Experiment gives bulk SrSb2O6 (P-31m) a band gap of 5.0 eV (powder, optical). With HSE06@PBE, we obtain for rosiaite-type SrSb$_2$O$_6$ (10$\bar{1}$1) (14.0 Å film) a theoretical E$_g$ of 3.95 eV. Calculations on Hf$_2$CN (010) [Pmmn, orthorhombic] (9.2 Å film) with GGA-PBE yield a vacuum work function of 2.80 eV. Calculations on a sheet of VSnSe$_4$ [C2/m, monoclinic] (2 layers) with r2SCAN+rVV10 yield a net magnetic moment μ of 0.18 Bohr magnetons per atom. With GGA-PBEsol, we obtain for Vac$_{Te}^{0}$ (site 6 of 6) in CdHg$_3$Zn$_2$Te$_6$ [P3m1, trigonal] (36-atom cell) an average outward displacement of the defect's nearest neighbors of -0.484 Å. Calculations on a (100) film of Al$_3$P$_2$As (about 8 Å thick ({110} on the underlying cubic axes), with N for the outermost As) with GGA-PBE yield an electron affinity (EA) of 3.88 eV. With revPBE, we obtain for Zn substituting for Si (site 1 of 3) in Pt4GeSi3 [Pm] (16.7% Zn) a density of states within about 0.4 eV of the Fermi energy of 0.242 states/eV per atom. With GGA-PBE, we obtain for PdNiZn2 [Pmmm] a bulk modulus B$_0$ of 144 GPa. With r2SCAN+rVV10, we obtain for C49 TiSi$_2$ (001) (5.3 Å film) a density of states within about 0.2 eV of the Fermi energy of 0.424 states/eV per atom. In experiments on SiO2 (amorphous), the electron affinity is 0.9 eV (298 K). Calculations on SiO$_2$ (100) [I4$_1$/amd, tetragonal] (5.3 Å film) with GGA-PBEsol yield an electron affinity (EA) of 3.01 eV. With GGA-PBEsol, we obtain for N$_{C}$ (site 3 of 6) in TiSiC$_2$ [P3m1, trigonal] (16.7% N) a lattice parameter a of 3.151 Å, a c of 15.92 Å, an average bond length at the dopant site (4 nearest neighbors) of 1.937 Å and a relative variation of the volume per atom of -1.393 %. Calculations on NaCl-type LaSe (110) (17.0 Å film) with GGA-PBEsol yield a surface energy per unit area of 1.03 J/m². With PBE+D3(BJ), we obtain for Se substituting for Br (8-fold site) in LuScO2Br2 [P4mm] (1 in 8) a theoretical widest gap in the density of states around E$_F$ of 2.478 eV and a theoretical energy of the lowest unoccupied state relative to the highest occupied state of 0.028 eV.